Cu4P3S4 (space group P-1), -2.4% biaxial strain in the (001) plane by DFT-LDA → computed min. direct gap 1.166 eV
sodium indium chloride (Na3InCl6) (space group R3), under 3 GPa by r2SCAN+SOC → computed min. direct gap 4.553 eV
BeSiP2 (space group Amm2) by HSE06 hybrid DFT → computed min. direct gap 0.944 eV
lead tin selenide (Pb3SnSe4) (space group C2/m) by r2SCAN meta-GGA → computed min. direct gap 0.350 eV
K3ScH2F4 (space group C2/m) by r2SCAN meta-GGA → computed min. direct gap 4.253 eV
AgHgPS2O2 (space group C2) by HSE06 hybrid DFT → computed min. direct gap 3.255 eV, hole effective mass mh* harmonically averaged over directions 0.883 m0
Pb2CdSn2S5 (space group R-3m) by GGA-PBEsol (remark: doubtful: the gap is so narrow that the bands may be crossed or inverted) → computed min. direct gap 0.108 eV
rubidium sodium silver selenide (RbNaAg2Se2) (space group C2/m) by evGW0@r2SCAN → computed min. direct gap 3.980 eV
ZnGa2AsPO7 (space group R3) by HSE06 hybrid DFT → computed min. direct gap 4.199 eV
strontium lanthanum tin oxide (SrLa2SnO6) (space group R-3), cell parameters taken from CaLa2SnO6 by SG4 → computed min. direct gap 4.648 eV
KSrCO3F (space group P-6m2) by B3LYP → computed min. direct gap 6.198 eV; vs experiment: optical gap 6.36 eV (single crystal, UV transmission cut-off wavelength)
SrTaNO2 (space group Ima2), -3% (001) biaxial strain by GW (G0W0@PBEsol) → computed min. direct gap 1.853 eV; vs experiment: unstrained SrTaNO2 (perovskite, I4/mcm): optical gap 2.1 eV (powder, 298 K, diffuse reflectance onset)